Calculated properties

At the PET-MAD-S 1.6 (machine-learned potential) level, monoclinic Bi₂La₄PSb (space group P2/m, #10) shows a volume of 34 Å^3/atom.

At the r²SCAN+D3(BJ) level, Cu2Ga2O5 (space group R3m) shows a volume of 11 Å^3/atom.

At the r2SCAN meta-GGA level, tetragonal BaSe₂ (barium diselenide) (space group I4/mcm, #140) shows a volume of 32 Å^3/atom. Experimentally, BaSe2 (C2/c) has a volume of 33.10 Å³/atom (diffraction).

According to r2SCAN meta-GGA, rhombohedral BaGeN (space group R3̄m, #166) has a volume of 25 Å^3/atom.

According to DFT (PBEsol), tetragonal NaRbSe (space group P4/nmm, #129) has a volume of 30 Å^3/atom.

At the MS0 level, cubic perovskite BaMoO₃ shows a volume of 13 Å^3/atom.

According to DFT (PBEsol), orthorhombic palladium monosilicide has a volume of 15 Å^3/atom. In the lab, it shows a volume of 14.51 Å³/atom (diffraction).

According to HSE06 hybrid DFT, tetragonal In₂Mg₆N (space group P4/mmm, #123) has a volume of 19 Å^3/atom.